Simulation summary

formula & symmetry & system & method & remark & result & measured \\
\hline
intermetallic Y$_2$Zn$_2$Cd & P4/mbm, #127 & - & DFT-r2SCAN & doubtful & density of states within about 0.2 eV of the Fermi level 0.733 states/eV per atom & - \\
SnTe & Pnma & -0.5% uniaxial strain along [010] & rev-vdW-DF2 & - & density of states within about 0.2 eV of the Fermi level 0.025 states/eV per atom & - \\
SbInO$_3$ & Pnma, #62 & - & DFT-r2SCAN & - & bulk modulus 124 GPa & - \\
intermetallic Ni$_2$In & Cmcm, #63 & - & PET-OMat-S (machine-learned potential) & - & volume 14 Å³ per atom & Ni2In (P63/mmc): volume = 13.56 Å³/atom (diffraction) \\
intermetallic Ni$_2$CuSn & Pmmn, #59 & - & DFT-r2SCAN & - & volume 13 Å³ per atom & Ni2CuSn (Fm-3m): volume = 13.05 Å³/atom (diffraction) \\
MgCu$_2$Cl$_6$ (magnesium copper chloride) & C2/m, #12 & - & rVV10 & - & volume 21 Å³ per atom & - \\
Fe5Al3 & Im-3m & +2% biaxial strain in the (001) plane & DFT-PBEsol & - & energy relative to the unstrained cell 8.342 meV/atom; mean in-plane stress, positive in tension 5.853 GPa & - \\
Zr3In2 & R-3m & on the lattice of Ti3In2 & DFT-r2SCAN & - & mean distance to the nearest neighbour 2.846 Å; mean distance from the Zr site to its first shell of neighbours 3.065 Å & - \\
Hg2MgZnSe4 & Fmm2 & - & TPSSh & doubtful: it includes the strain energy of another functional's geometry & energy relative to the I-4 order 2.377 meV/atom & - \\
corundum-type Ga$_2$O$_3$ & - & shear strain of +1.5% between the [0001] and [11$\bar{2}$0] directions & DFT-HSE06 & - & theoretical band gap 4.6 eV & unstrained Ga2O3 (α, corundum, R-3c): band gap = 5.1 eV \\
Hf$_3$SnO$_8$ (hafnium tin oxide) & R$\bar{3}$m, #166 & pressurized to 15 GPa & DFT-r2SCAN & - & volume 10 Å³ per atom & - \\
Li$_2$NiPbO$_4$ (lithium nickel lead oxide) & P2/m, #10 & - & DFT-r2SCAN & doubtful & hole mass (harmonic mean over directions) 1.512 m_e & - \\
Ag$_2$HgPbS$_2$Te$_2$ & Aem2, #39 & - & PET-OMat-S (machine-learned potential) & - & volume 31 Å³ per atom & - \\
intermetallic TiAuGa & P$\bar{6}$m2, #187 & - & OFR2 & - & formation energy -0.5 eV per atom & - \\
α-quartz GeO$_2$ & - & - & DFT-HSE06 & - & mean electron effective mass 0.42 electron masses & - \\
Ti$_2$FeAuCo$_2$Al$_2$ & P$\bar{4}$m2, #115 & - & DFT-PBEsol & not the ground state & net magnetic moment 0.1 μB per atom & - \\